Simulation summary

- Na2SeO4 (disodium selenate) (Cmcm), ε = +1.5% along [010], all other strain components zero: GGA-PBEsol computed smallest valence-to-conduction band gap at the same k-point 3.426 eV
- ZnCs2Si (Cmcm): BEEF-vdW computed smallest valence-to-conduction band gap at the same k-point 0.681 eV
- Sr10N4SeS3 (P1): HSE computed smallest valence-to-conduction band gap at the same k-point 1.728 eV, direction-averaged hole mass m_h (harmonic mean) 2.002 mₑ
- In2Ga2BN5 (R3m): HSE computed smallest valence-to-conduction band gap at the same k-point 1.264 eV
- alpha-silver antimony disulfide (C2/c), starting from the C2 structure: PBE0 computed smallest valence-to-conduction band gap at the same k-point 2.986 eV [observed: band gap 1.7 eV (miargyrite)]
- InScY6N8 (P2/m): r²SCAN computed smallest valence-to-conduction band gap at the same k-point 0.905 eV
- CdS (cadmium(II) sulfide) (P3m1): GGA-PBEsol computed smallest valence-to-conduction band gap at the same k-point 1.048 eV [observed: CdS (wurtzite, P63mc): band gap 2.42 eV (at Γ)]
- LuBiH2O2S2 (Pm): r2SCAN0 computed smallest valence-to-conduction band gap at the same k-point 4.244 eV
- Ag2CsP (I41/amd), constrained to the CsAu2P lattice: GGA-PBEsol computed smallest valence-to-conduction band gap at the same k-point 1.208 eV
- C4H20B4Cl2N2O6 (P-1): LDA computed smallest valence-to-conduction band gap at the same k-point 3.789 eV
- Ag2CaBaAs2 (P-3m1), uniaxially strained by +1.5% along [11-20]: GGA-PBEsol (remark: doubtful: the gap is so narrow that the bands may be crossed or inverted) computed smallest valence-to-conduction band gap at the same k-point 0.062 eV
- Sn4LiKI10 (I422): LDA computed smallest valence-to-conduction band gap at the same k-point 1.380 eV
- Mg4HgS5 (I-4): DSH computed smallest valence-to-conduction band gap at the same k-point 4.129 eV
- C8H4N2Se2 (P21/c), pressurized to 1.5 GPa: rVV10 computed smallest valence-to-conduction band gap at the same k-point 2.523 eV
- HgCd3S2Se2 (R3m), +1.6% (11-20) biaxial strain, out-of-plane dimension fixed: r²SCAN computed smallest valence-to-conduction band gap at the same k-point 0.501 eV
- HgZn4S3Se2 (Imm2), +1.2% biaxial strain in the (100) plane: HSE computed smallest valence-to-conduction band gap at the same k-point 1.901 eV, energy relative to the unstrained structure 2.303 meV/atom, direction-averaged in-plane stress σ_ip (positive for tension) 1.445 GPa
- CCl3F3Ge (C2/m), on the lattice of CCl3F3Si: r2SCAN+D3(BJ) computed smallest valence-to-conduction band gap at the same k-point 5.206 eV
- ZnPo (P63mc), +2% biaxial strain in the (0001) plane: r2SCAN+SOC (remark: doubtful: the gap is so narrow that the bands may be crossed or inverted) computed smallest valence-to-conduction band gap at the same k-point 0.030 eV
- NaHS (sodium bisulfide) (Pmc21): evGW0@r2SCAN computed smallest valence-to-conduction band gap at the same k-point 6.080 eV
- Pb2HfSrO6 (P4mm): HSE computed smallest valence-to-conduction band gap at the same k-point 2.945 eV
- Cs6OSe2 (P-3m1), pressurized to 1 GPa: r²SCAN computed smallest valence-to-conduction band gap at the same k-point 2.495 eV
- KSbF6 (potassium antimony hexafluoride) (R-3): HSE computed smallest valence-to-conduction band gap at the same k-point 7.632 eV, direction-averaged hole mass m_h (harmonic mean) 5.257 mₑ, G_VRH 4.76 GPa, polycrystalline Young's modulus (Hill) 12.59 GPa, single-crystal elastic constant C11 20.30 GPa, single-crystal elastic constant C12 11.32 GPa
- alpha-plumbous oxide (P4/nmm), uniaxially strained by -2% along [100]: HSE computed smallest valence-to-conduction band gap at the same k-point 3.293 eV, direction-averaged hole mass m_h (harmonic mean) 1.630 mₑ [observed: unstrained PbO (P4/nmm): smallest direct gap 2.84 eV (300 K, optical absorption)]
- AsCl3 (arsenous chloride) (R-3), pressurized to 8 GPa: HSE06+D3 computed smallest valence-to-conduction band gap at the same k-point 4.320 eV
- ZnMoO4 (zinc molybdenum oxide) (I41/a): PBE0 computed smallest valence-to-conduction band gap at the same k-point 4.001 eV [observed: ZnMoO4 (wolframite, P2/c): band gap 3.22 eV]
- Sc2STe2 (R-3m), (0001) biaxial strain, ε = +0.8%: HSE computed smallest valence-to-conduction band gap at the same k-point 1.638 eV
- chalcopyrite AGS, (110) biaxial strain, ε = +0.8%: r²SCAN computed smallest valence-to-conduction band gap at the same k-point 1.508 eV [observed: unstrained AgGaS2 (I-42d): band gap 2.73 eV]
- Zr3TiO8 (P-4m2), constrained to the HfZr3O8 lattice: HSE computed smallest valence-to-conduction band gap at the same k-point 3.809 eV
- LiCN (lithium cyanide) (Pnma), +1.2% shear, axes [001] and [010]: r2SCAN0 computed smallest valence-to-conduction band gap at the same k-point 8.449 eV
- SnBr3 (R-3): r2SCAN+rVV10 computed smallest valence-to-conduction band gap at the same k-point 2.679 eV
- SrCaPBr (R3m): rev-vdW-DF2 computed smallest valence-to-conduction band gap at the same k-point 1.661 eV
- BiMn2Na3O6 (C2/m): r2SCAN+rVV10 computed smallest valence-to-conduction band gap at the same k-point 1.359 eV